{"compound": "Ag2Bi2ZrO4Se2", "space_group": "I4/mmm, No. 139", "system": "-1.5% biaxial strain parallel to (001)", "method": "r²SCAN", "a-axis lattice constant [Å]": 3.775, "c-axis lattice parameter [Å]": 25.21, "mass density [g/cm³]": 8.754, "mean distance to the closest neighbouring atom [Å]": 2.436, "shortest center-to-vertex distance in the O coordination polyhedron [Å]": 2.261, "longest O–neighbour distance in the first coordination sphere [Å]": 2.669}
{"compound": "YSc2Al2N5", "space_group": "C2/m, No. 12", "system": "+1% biaxial strain parallel to (001)", "method": "r²SCAN", "a-axis lattice constant [Å]": 5.477, "cell parameter along the b axis [Å]": 15.89, "c-axis lattice parameter [Å]": 5.399, "mass density [g/cm³]": 4.537, "mean distance to the closest neighbouring atom [Å]": 2.142, "shortest center-to-vertex distance in the Sc coordination polyhedron [Å]": 2.183}
{"compound": "Pb3SnSe2Te2", "space_group": "P4/mmm, No. 123", "system": "+0.75% uniaxial deformation along [110]", "method": "r²SCAN", "a-axis lattice constant [Å]": 4.479, "c-axis lattice parameter [Å]": 12.71, "mass density [g/cm³]": 7.516, "mean distance to the closest neighbouring atom [Å]": 3.141, "shortest center-to-vertex distance in the Te coordination polyhedron [Å]": 3.154, "longest Te–neighbour distance in the first coordination sphere [Å]": 3.187}
{"compound": "C26H28N4O2", "space_group": "P2_1/c, No. 14", "system": "at a pressure of 1 GPa", "method": "rVV10", "a-axis lattice constant [Å]": 6.062, "cell parameter along the b axis [Å]": 15.08, "c-axis lattice parameter [Å]": 11.96, "mass density [g/cm³]": 1.427, "mean distance to the closest neighbouring atom [Å]": 1.144, "shortest center-to-vertex distance in the O coordination polyhedron [Å]": 1.250, "measured": "C26H28N4O2 (P21/c): a = 6.186 Å (single crystal, 243 K, single-crystal X-ray diffraction, on the paper's own axes)"}
{"compound": "Nb2Mo3Se10", "space_group": "Cm, No. 8", "system": "-3.6% biaxial strain parallel to (001)", "method": "r2SCAN+D3(BJ)", "a-axis lattice constant [Å]": 12.48, "cell parameter along the b axis [Å]": 3.245, "c-axis lattice parameter [Å]": 15.12, "mass density [g/cm³]": 7.099, "mean distance to the closest neighbouring atom [Å]": 2.528, "shortest center-to-vertex distance in the Nb coordination polyhedron [Å]": 2.533}
{"compound": "Sc4S3", "space_group": "Cmmm", "method": "r²SCAN", "a-axis lattice constant [Å]": 7.240, "cell parameter along the b axis [Å]": 10.21, "c-axis lattice parameter [Å]": 3.642, "mass density [g/cm³]": 3.404, "mean distance to the closest neighbouring atom [Å]": 2.553, "shortest center-to-vertex distance in the S coordination polyhedron [Å]": 2.551}
{"compound": "YLuH2O2S2", "space_group": "Pm, No. 6", "method": "HSE", "a-axis lattice constant [Å]": 5.404, "cell parameter along the b axis [Å]": 3.884, "c-axis lattice parameter [Å]": 6.297, "mass density [g/cm³]": 4.965, "mean distance to the closest neighbouring atom [Å]": 1.739, "cell angle beta (conventional cell) [degrees]": 113.6}
{"compound": "Zr2InN", "space_group": "P6_3/mmc, No. 194", "system": "-1.6% biaxial strain parallel to (0001)", "method": "r²SCAN", "a-axis lattice constant [Å]": 3.240, "c-axis lattice parameter [Å]": 15.09, "mass density [g/cm³]": 7.535, "mean distance to the closest neighbouring atom [Å]": 2.477, "shortest center-to-vertex distance in the N coordination polyhedron [Å]": 2.261, "longest N–neighbour distance in the first coordination sphere [Å]": 2.261, "measured": "unstrained Zr2InN (MAX phase, P63/mmc): a = 3.27, c = 14.83 Å; unstrained Zr2InN (P63/mmc): density = 7.53 g/cm³ (theoretical density from lattice parameters)"}
{"compound": "NbSn2S3Se3", "space_group": "R3, No. 146", "method": "r2SCAN+rVV10", "a-axis lattice constant [Å]": 6.510, "c-axis lattice parameter [Å]": 17.99, "mass density [g/cm³]": 5.005, "mean distance to the closest neighbouring atom [Å]": 2.534, "shortest center-to-vertex distance in the Nb coordination polyhedron [Å]": 2.370, "longest Nb–neighbour distance in the first coordination sphere [Å]": 2.370}
{"compound": "Co2PtNiN", "space_group": "P4/mmm, No. 123", "system": "at a pressure of 10 GPa", "method": "r²SCAN", "a-axis lattice constant [Å]": 3.709, "c-axis lattice parameter [Å]": 3.793, "mass density [g/cm³]": 12.27, "mean distance to the closest neighbouring atom [Å]": 2.017, "mean bond length between the Co site and its 2 nearest neighbours [Å]": 1.855}
{"compound": "Pt2Cu3Ga2", "space_group": "R3m, No. 160", "method": "r²SCAN", "a-axis lattice constant [Å]": 2.785, "c-axis lattice parameter [Å]": 43.29, "mass density [g/cm³]": 12.34, "mean distance to the closest neighbouring atom [Å]": 2.594, "shortest center-to-vertex distance in the Ga coordination polyhedron [Å]": 2.559, "longest Ga–neighbour distance in the first coordination sphere [Å]": 2.785}
{"compound": "Zr2OsCo", "space_group": "R-3m, No. 166", "method": "GGA-PBEsol", "remark": "not the ground state", "a-axis lattice constant [Å]": 4.537, "c-axis lattice parameter [Å]": 11.10, "mass density [g/cm³]": 10.87, "mean distance to the closest neighbouring atom [Å]": 2.772, "shortest center-to-vertex distance in the Os coordination polyhedron [Å]": 2.777, "longest Os–neighbour distance in the first coordination sphere [Å]": 2.778}